NbW (space group Pm-3m); DFT (PBE); density of states within about 0.2 eV of the Fermi level 0.622 states/eV per atom; mean Fermi velocity 7.758 10⁵ m/s
rock-salt SrS (space group Fm-3m), P = 6 GPa; r2SCAN meta-GGA; volume 25 Å³ per atom; vs expt.: SrS (Fm-3m) at ambient pressure: volume = 27.26 Å³/atom (diffraction)
NbTaCN (space group P3m1); TPSS (remark: doubtful: it includes the strain energy of another functional's geometry); formation energy -0.6 eV per atom
Ag5LaBa2S6 (space group C2/m), (001)-plane biaxial strain: +2.4%; CHGNet 0.3.0 (machine-learned potential); energy relative to the unstrained cell 4.236 meV/atom; mean in-plane stress, positive in tension 1.074 GPa
NaI (space group Fm-3m), +1% biaxial strain in the (111) plane; DFT (PBEsol); hole mass (harmonic mean over directions) 0.734 m_e; energy relative to the unstrained cell 0.517 meV/atom; mean in-plane stress, positive in tension 0.257 GPa
MoNbSe3S (space group P3m1); GFN1-xTB (tight binding) (remark: without LO-TO splitting); highest zone-center phonon 320 cm⁻¹
anti-Ruddlesden-Popper Sr4Sb2O (space group I4/mmm); DFT (PBE); calculated smallest direct gap 1.107 eV
SnSi7 (space group Pm), (001)-plane biaxial strain: -1%; GFN1-xTB (tight binding); energy relative to the unstrained cell 1.764 meV/atom; mean in-plane stress, positive in tension -1.230 GPa
CrHf3C2N2 (space group P4mm), (001)-plane biaxial strain: -1%; DFT (PBE); magnetic moment 0.3 μB per atom
FeLaO3 (space group Pm-3m); DFT (PBE); magnetic moment 0.6 μB per atom; vs expt.: FeLaO3 (orthorhombic perovskite, Pnma): saturation moment per atom = 0.0088 μB (single crystal, in a saturating field, weak ferromagnetic moment of canted antiferromagnet)
Hg6Sn2Se7Te (space group Pm); DFT (PBEsol); mean distance from the Hg site to its 6 nearest neighbours 2.899 Å
Pd3Mn4YO12 (space group Im-3); PBE+U; largest spin moment on one atom 3.750 μB
ScInS3 (space group P63/mmc); DFT-LDA; formation energy -1.2 eV per atom
Mo2TaTi (space group Imm2), (100)-plane biaxial strain: +2%; EAM (force field); volume 17 Å³ per atom
Ta2Fe4O9 (space group P-3c1), (0001)-plane biaxial strain: -1.5%; MACE-MPA-0 (machine-learned potential); volume 12 Å³ per atom
SnInLa4Si4 (space group P4/m), in the La4InSnGe4 lattice; DFT (PBE); mean distance to the nearest neighbour 2.866 Å; mean distance from the Si site to its first shell of neighbours 2.403 Å
C11b WSi2; DFT (PBE); density of states within about 0.2 eV of the Fermi level 0.089 states/eV per atom
WRe3 (space group P4/mmm); PET-OMat-S (machine-learned potential); elastic constant C44 130.7 GPa; Poisson's ratio (Hill average) 0.389; longitudinal speed of sound in a polycrystal 4.662 km/s; transverse speed of sound in a polycrystal 1.986 km/s; elastic Debye temperature 268.6 K; vs expt.: WRe3 (α-Mn type, I-43m): Debye temperature = 348 K (calorimetric)
RuWO5 (space group P4/mmm); r2SCAN meta-GGA; magnetic moment 0.3 μB per atom
TiC (space group P63mc); DFT (PBEsol) (remark: doubtful: the cell is unstable against strain in DFT); elastic constant C11 187.9 GPa; elastic constant C12 236.7 GPa; elastic constant C13 81.86 GPa; elastic constant C33 340.3 GPa; elastic constant C44 89.52 GPa
Sn2SSe3 (space group P-3m1), +1% biaxial strain in (0001), no Poisson relaxation; r2SCAN+D3(BJ); mean distance to the nearest neighbour 2.681 Å; shortest distance from S to its first shell of neighbours 2.621 Å; longest distance from S to its first shell of neighbours 2.621 Å
InScN2 (space group P3m1), (0001)-plane biaxial strain: -0.75%; GW (G0W0@PBE); calculated smallest direct gap 2.174 eV
Zn5S3Te2 (space group C2), uniaxially strained by +3% along [010]; HSE06@PBE; calculated smallest direct gap 2.445 eV
Sn3Se4S2, 2D slab, +1% in-plane uniaxial strain perpendicular to the shortest lattice vector; DFT (PBE); electron effective mass 0.35 electron masses